First-principles data

With LAK, we obtain for WHfO₄ (tungsten hafnium oxide) in P2₁/c, No. 14 a calculated band gap of 0.0 eV.
Calculations on ordered Mg₀.₂Cd₀.₈O in R3m, No. 160 with LDA yield a calculated band gap of 0.0 eV.
Calculations on YScGaN₃ (yttrium scandium gallium nitride) in P3m1, No. 156 with AM05 yield a calculated band gap of 0.7 eV.
As measured, unstrained InSe (rhombohedral, R3m) has a band gap of 1.32 eV (indirect). With PBE0@PBE, we obtain for gamma-indium monoselenide (ε_[0001] = +2%, uniaxial) a calculated band gap of 1.3 eV.
With LAK, we obtain for HfNb₂MoN₄ (hafnium niobium molybdenum nitride) in Cm, No. 8 a calculated band gap of 0.0 eV.
Calculations on AuAg₂Sn₃ intermetallic in Cmmm, No. 65 with PBE+D3(BJ) yield a calculated band gap of 0.0 eV.
Measurements on unstrained TiN (rock-salt (B1), Fm-3m) find a band gap of 0 eV (a metal, no gap). With LDA, we obtain for rock-salt titanium mononitride (+2% isotropic strain within the (001) plane) a calculated band gap of 0.0 eV.
Experiment gives MgGeO3 (Pbca) at ambient pressure an optical gap of 5.68 eV (polycrystal, 295 K, diffuse reflectance). With GLLB-SC, we obtain for ilmenite-type magnesium metagermanate (2.5 GPa) a calculated band gap of 7.0 eV.
With rev-vdW-DF2, we obtain for PtNi₇Si₈ (platinum nickel silicide) in Cm, No. 8 (2.5 GPa) a calculated band gap of 0.0 eV.
With WC, we obtain for PbSi₂ (lead silicide) in C2/m, No. 12 a calculated band gap of 0.0 eV.
Calculations on BAlNP in R3m, No. 160 with HSE06@PBE yield a calculated band gap of 1.5 eV.
With LDA, we obtain for ordered Mg₀.₆Zn₀.₄O in R3̄m, No. 166 (-3% strain along [11̄00], no Poisson relaxation) a calculated band gap of 2.6 eV.
Calculations on ordered InP₀.₂₅As₀.₂₅Sb₀.₅ in R3m, No. 160 with PBE yield a calculated band gap of 0.0 eV.
Calculations on Co3NiSi8 in C2/m (-1.5% biaxial strain in the (100) plane) with r2SCAN yield a calculated band gap of 0.0 eV.
With r2SCAN, we obtain for Ag2MgHgAs2S6 in P1 a calculated band gap of 1.8 eV.
With PBE0@PBE, we obtain for CdPbO₂ (cadmium lead oxide) in P4mm, No. 99 (3 GPa) a calculated band gap of 2.8 eV.